Calculated properties

[DFT (PBEsol)] Ba₂ZrTiO₆ [Fm3̄m], neutral barium monovacancy (V(Ba)), 30-atom simulation cell: net spin moment of the cell = 1.931 μB, largest spin moment on one atom = 0.131 μB
[PW91] ZnMn2Se4 [Fd-3m]: magnetic moment = 1.06 μB/atom
[GFN1-xTB (tight binding)] SiGe [Cmc2₁]: volume = 23.2 Å³/atom
[PBE+D3(BJ)] In₂Al₂Se₃Te₃ [Pm], sheet, 1-layer slab: formation energy = -0.38 eV/atom
[PBE+D3(BJ)] diamond-cubic Ge [Fd-3m], (001) surface, 5.7 Å film, hydrogen-capped: ionization potential = 5.11 eV
[DFT (PBEsol)] Ba₇Ga₄As₉ [Pmmn], germanium substituting for arsenic (Ge(As)) (site 5 of 5), sublattice concentration 1/18 (remark: doubtful): density of states within about 0.4 eV of the Fermi level = 0.167 states/eV per atom
[DFT (r2SCAN)] Sn₂Si₃Ge₅ [Cm]: lattice constant a = 7.054 Å, lattice constant b = 20.45 Å, lattice constant c = 4.075 Å
[DFT (PBEsol)] NbMoB₄ [Pmmm], chlorine substituting for boron (Cl(B)) (site 1 of 2), sublattice concentration 1/16: density of states within about 0.4 eV of the Fermi level = 0.388 states/eV per atom
[DFT (PBEsol)] CoNi₂Cu₂ [I4/mmm], (110) surface plane, 3.5 Å slab: mean distance to the nearest neighbour = 2.375 Å, distance between the film's outermost nuclei = 1.721 Å, shortest distance between two atoms = 2.320 Å
[PET-OMat-S (machine-learned potential)] Fe2PtNi [C2/m]: shear modulus (Hill average) = 77.49 GPa, Young's modulus (Hill average) = 201.3 GPa, Poisson's ratio (Hill average) = 0.299, longitudinal speed of sound in a polycrystal = 4.756 km/s, transverse speed of sound in a polycrystal = 2.546 km/s, elastic Debye temperature = 362.9 K
[DFT (PBE)] Sc2TaNbO8 [Immm], (001) surface, 10.3 Å film: ionization potential = 6.96 eV
[DFT (r2SCAN)] BaTaS3 [P63/mmc], (10-10) surface, 5.9 Å film: work function = 2.68 eV
[revPBE] HfTi2C3 [P-3m1], (10-10) surface, 10.9 Å film: density of states within about 0.2 eV of the Fermi level = 0.467 states/eV per atom
[r2SCAN+SOC] Li₉Bi₂Sb [Immm]: volume = 18.3 Å³/atom
[DFT (LDA)] hexagonal nickel monoselenide [P6₃/mmc], (101̄0) surface plane, 6.3 Å slab (remark: doubtful: it includes the strain energy of another functional's geometry): surface energy = 0.90 J/m2
[DFT (PBEsol)] In₆P₃SbAs₂ [P31m]: highest zone-centre vibration of the computed cell = 307.0 cm⁻¹, energy of mixing from In2PAs and In2PSb in the P3m1 structure = -0.862 meV/atom
[DFT (PBE)] Li₅PCl₂ [P2/m], magnesium substituting for lithium (Mg(Li)) (site 4 of 5), sublattice concentration 1/20: lattice constant a = 7.180 Å, lattice constant b = 4.228 Å, lattice constant c = 9.983 Å, mean distance from the doped site to its 5 nearest neighbours = 2.739 Å, change in volume per atom = 2.609 %
[DFT (PBE)] beta-nickel monoaluminide, zinc substituting for aluminum (Zn(Al)), sublattice concentration 1/16: density of states within about 0.4 eV of the Fermi level = 0.450 states/eV per atom
[DFT (LDA)] titanium monosulphide [P6̄m2]: formation energy = -1.77 eV/atom [observed: TiS (P63/mmc): formation enthalpy -269.8 kJ/mol (thermochemical tables of Kubaschewski et al.)]
[DFT (PBEsol)] HfWO₄ [P4/mmm]: calculated band gap = 0.00 eV
[DFT (PBE)] NaCl-type hafnium(IV) carbide, (001) surface plane, 16.1 Å slab: density of states within about 0.2 eV of the Fermi level = 0.125 states/eV per atom
[HSE06@PBE] ilmenite lithium metaniobate, (101̄1) surface plane, 4.3 Å slab: calculated band gap = 5.02 eV [observed: bulk LiNbO3 (R3c): band gap 4.09 eV (UV absorption edge)]
[DFT (LDA)] ZrSiC₂ [P3m1], neutral silicon monovacancy (V(Si)) (site 2 of 2), 32-atom simulation cell, with respect to the elemental phases (remark: doubtful: it includes the strain energy of another functional's geometry): formation energy = 5.88 eV
[DFT (PBE)] B1 rubidium fluoride, (001) surface plane, 8.6 Å slab: calculated band gap = 4.82 eV [observed: bulk RbF (NaCl structure, Fm-3m): band gap 10.3 eV]